First-principles data

rock-salt ZrN [Fm-3m] | PBE | volume 12 Å^3/atom [lab value: volume 11.99 Å³/atom (diffraction)]
Si5Ge3 [P-43m], at 1.5 GPa | PBE+D2 | volume 20 Å^3/atom
NiFeB$_{8}$ [#12] | PET-OMat-S (machine-learned potential) | bulk modulus K 231 GPa
LiNbO2 [P63/mmc], +1% biaxial strain in the (0001) plane, other dimensions held | PBE | ⟨d$_{NN}$⟩ 2.149 Å | shortest O–neighbor distance in the first coordination shell 2.147 Å | longest O–neighbour distance in the first coordination sphere 2.155 Å
Mn2B [I4/mcm], on the lattice of Ni2B | LDA | D(E) averaged from about 0.2 eV below to about 0.2 eV above E$_{F}$ 0.911 states/eV per atom
TaSi$_{2}$ [#139] | LDA (remark: doubtful: it includes the strain energy of another functional's geometry) | relative energy vs. the Fddd polymorph 42.15 meV atom⁻¹
Re [Fm-3m] | EAM (force field) | isotropic shear modulus μ (Hill approximation) 161.5 GPa | Hill-averaged Young's modulus 423.2 GPa | C11 495.1 GPa | C12 310.6 GPa | C44 235.0 GPa | VRH Poisson's ratio 0.310 [lab value: Re (P63/mmc): shear modulus 180 GPa (polycrystal), Poisson's ratio 0.29 (single crystal, Hill average of measured single-crystal constants); Re (hcp, P63/mmc): Young's modulus 461 GPa]
Sn$_{2}$SSe [#38] | rVV10 | volume 27 Å^3/atom
Ga$_{6}$InN$_{2}$Sb$_{5}$ [#160] | SevenNet-l3i5 (machine-learned potential) | E$_{form}$ 0.1 eV/atom
CrCuS$_{2}$ [#160], +3% biaxial strain in the (0001) plane, other dimensions held | PBEsol+U | maximum spin magnetic moment on a single atom 3.205 μB [lab value: unstrained CrCuS2 (R3m): ordered moment 2.37 μB (for Cr, by neutron diffraction)]
Co$_{3}$IrGeSi$_{3}$ [#146] | PBE | volume 12 Å^3/atom
In5AlP4As2 [Cm] | PBEsol | frequency of the lowest Γ-point optical mode (negative values denote imaginary frequencies) 49.57 cm-1
In3GaTe4 [I422] | PET-OMAD-S (machine-learned potential) | frequency of the lowest Γ-point optical mode (negative values denote imaginary frequencies) -38.40 cm-1
wurtzite CdS, -1.6% uniaxial strain along [11-20] | PBEsol | a-axis lattice constant 4.137 Å | c lattice constant 6.747 Å | mass per unit volume 4.856 g/cm³ | ⟨d$_{NN}$⟩ 2.520 Å | shortest S–neighbor distance in the first coordination shell 2.520 Å | longest S–neighbour distance in the first coordination sphere 2.527 Å [lab value: unstrained CdS (greenockite, hexagonal, P63mc): density 4.82 g/cm³; unstrained CdS (hexagonal, P63mc): a = 4.135, c = 6.749 Å]
TiZrGe$_{2}$Si$_{2}$ [#22], +1.5% biaxial strain in the (001) plane, other dimensions held | PBE | D(E) averaged from about 0.2 eV below to about 0.2 eV above E$_{F}$ 0.363 states/eV per atom | total energy per atom referenced to zero strain 6.071 meV atom⁻¹ | mean biaxial stress (tension positive) 3.964 GPa
wurtzite ZnSe [P63mc] | PBE (remark: doubtful) | static dielectric constant κ 10 [lab value: ZnSe (zincblende, F-43m): static permittivity 9.2]
In$_{2}$ClI [#38] | LDA (VWN) | electron effective mass 0.25 mₑ
NiPt$_{7}$ [#10], +1% biaxial strain in the (001) plane | MACE-MPA-0 (machine-learned potential) | volume 15 Å^3/atom
FeS, atomically thin sheet | r2SCAN | D(E) averaged from about 0.2 eV below to about 0.2 eV above E$_{F}$ 0.436 states/eV per atom
CuIn$_{2}$ [#164] | PBE | E$_{form}$ 0.1 eV/atom
InGa2AlSe4 [P3m1], +2% biaxial strain in the (0001) plane, other dimensions held | PBE+D4 | electron effective mass 0.10 mₑ
TaCuS$_{3}$ [#62], -2.25% uniaxial strain along [001] | PBEsol | longest S–neighbour distance in the first coordination sphere 2.653 Å
CuAgF$_{2}$ [#123] | SevenNet-l3i5 (machine-learned potential) | C11 61.02 GPa | C12 63.93 GPa | C13 49.80 GPa | C33 58.52 GPa | C44 -1.11 GPa
AgMg$_{2}$Li [#225] | vdW-DF-C09 | C44 48.14 GPa | VRH Poisson's ratio 0.255 | speed of sound (longitudinal, polycrystalline) 4.838 km s⁻¹ | isotropic aggregate V$_{S}$ 2.773 km s⁻¹ | elastic-constant Debye temperature T$_{D}$ 349.5 K
Mo$_{2}$Se$_{3}$Te [#156], P3m1 order with 24% unlike pairs | r2SCAN (remark: doubtful: it includes the strain energy of another functional's geometry) | energy relative to the P3m1 ordering with 6% unlike pairs 0.011 meV atom⁻¹
Ir$_{2}$SrPbO$_{6}$ [#187] | LDA (remark: doubtful: it includes the strain energy of another functional's geometry) | E$_{form}$ -1.4 eV/atom
ZnCd$_{2}$Cl$_{6}$ [#164], +3% uniaxial strain along [11-20] | PBE+D3(BJ) | volume 24 Å^3/atom
SbAlPAs [#25] | PBEsol | volume 21 Å^3/atom
Li2Au3H6 [C2/m] | PBE | volume 13 Å^3/atom
H$_{2}$ZnO$_{2}$, atomically thin sheet | r2SCAN | ionization potential 4.1 eV
FeMgCaH$_{6}$ [#216], -0.75% biaxial strain in the (110) plane | PBEsol (remark: without LO-TO splitting) | top zone-centre optical mode 1817 cm-1
Al2BN3, sheet, +1% biaxial strain in its plane | PBEsol | total energy per atom referenced to zero strain 5.496 meV atom⁻¹ | average in-plane stress σ$_{2D}$ (+ tensile, − compressive) 2.396 N/m